{"formula": "ZrCuGe", "sg": "I4/mmm, #139", "xc": "PET-OMAD-S (machine-learned potential)", "bulk modulus K [GPa]": 133}
{"formula": "ordered Ga₀.₄Al₀.₆N(110) surface", "sg": "I4/mmm, #139", "case": "film 8.2 angstroms in thickness", "experiment": "Ga0.4Al0.6N (alloy, wurtzite, P63mc): band gap 4.72 eV (film, 295 K, optical transmission)", "xc": "HSE", "computed electronic band gap [eV]": 2.9}